DFT results

Experiment gives LaRu3B2 (P6/mmm) a volume of 13.63 Å³/atom (diffraction). We ran r2SCAN on LaRu3B2 (P6/mmm, No. 191) and found that its volumetric expansion from zero-point vibrations relative to the static lattice is 0.52 % of volume, its equilibrium volume at 300 K is 13.72 Å^3/atom, its density at 300 K is 9.36 g/cm^3, its static bulk modulus B_0 is 220 GPa, its bulk modulus at 0 K is 216 GPa and its bulk modulus at 300 K is 212 GPa. Experimentally, Y2C (R-3m) has a volume of 22.71 Å³/atom (diffraction). When Y2C electride is calculated with r2SCAN+rVV10, the volumetric expansion from zero-point vibrations relative to the static lattice is 0.41 % of volume, the equilibrium volume at 300 K is 23.13 Å^3/atom, the density at 300 K is 4.54 g/cm^3, the static bulk modulus B_0 is 65 GPa, the bulk modulus at 0 K is 64 GPa and the bulk modulus at 300 K is 63 GPa. We ran r2SCAN on CaRhIn (Pnma) and found that its volumetric expansion from zero-point vibrations relative to the static lattice is 0.39 % of volume, its equilibrium volume at 300 K is 22.07 Å^3/atom, its density at 300 K is 6.47 g/cm^3, its static bulk modulus B_0 is 76 GPa, its bulk modulus at 0 K is 75 GPa and its bulk modulus at 300 K is 73 GPa. As measured, FePt3 (Pm-3m) has a volume of 14.42 Å³/atom (diffraction) and a density of 18.42 g/cm³ (isoferroplatinum, calculated from X-ray cell). We ran r2SCAN on L12 FePt3 (Pm-3m, No. 221) and found that its volumetric expansion from zero-point vibrations relative to the static lattice is 0.30 % of volume, its equilibrium volume at 300 K is 14.79 Å^3/atom, its density at 300 K is 17.99 g/cm^3, its static bulk modulus B_0 is 249 GPa, its bulk modulus at 0 K is 246 GPa and its bulk modulus at 300 K is 238 GPa. Experimentally, PbO2 (Pbcn) has a volume of 13.49 Å³/atom (diffraction), a density of 9.67 g/cm³ (α) and a bulk modulus of 141 GPa (II). When alpha-PbO2 (Pbcn, No. 60) is calculated with r2SCAN, the volumetric expansion from zero-point vibrations relative to the static lattice is 0.72 % of volume, the equilibrium volume at 300 K is 13.84 Å^3/atom, the density at 300 K is 9.56 g/cm^3, the static bulk modulus B_0 is 121 GPa, the bulk modulus at 0 K is 119 GPa and the bulk modulus at 300 K is 118 GPa. In experiments on Ni3N (hexagonal, P6322), the density is 7.66 g/cm³. We ran r2SCAN on Ni3N (P6_322, No. 182) and found that its volumetric expansion from zero-point vibrations relative to the static lattice is 0.67 % of volume, its equilibrium volume at 300 K is 9.71 Å^3/atom, its density at 300 K is 8.12 g/cm^3, its static bulk modulus B_0 is 219 GPa, its bulk modulus at 0 K is 212 GPa and its bulk modulus at 300 K is 207 GPa. When Co2MnGe (Fm-3m, No. 225) is calculated with r2SCAN, the volumetric expansion from zero-point vibrations relative to the static lattice is 0.51 % of volume, the equilibrium volume at 300 K is 11.61 Å^3/atom, the density at 300 K is 8.78 g/cm^3, the static bulk modulus B_0 is 210 GPa, the bulk modulus at 0 K is 205 GPa and the bulk modulus at 300 K is 200 GPa. Measurements on TiAl3 (D0_22, I4/mmm) find a density of 3.369 g/cm³. Measurements on TiAl3 (tI8, I4/mmm) find a bulk modulus of 105.6 GPa (polycrystal, average of single-crystal constants). We ran r2SCAN on TiAl3 (I4/mmm, No. 139) and found that its volumetric expansion from zero-point vibrations relative to the static lattice is 0.67 % of volume, its equilibrium volume at 300 K is 15.78 Å^3/atom, its density at 300 K is 3.39 g/cm^3, its static bulk modulus B_0 is 115 GPa, its bulk modulus at 0 K is 113 GPa and its bulk modulus at 300 K is 111 GPa.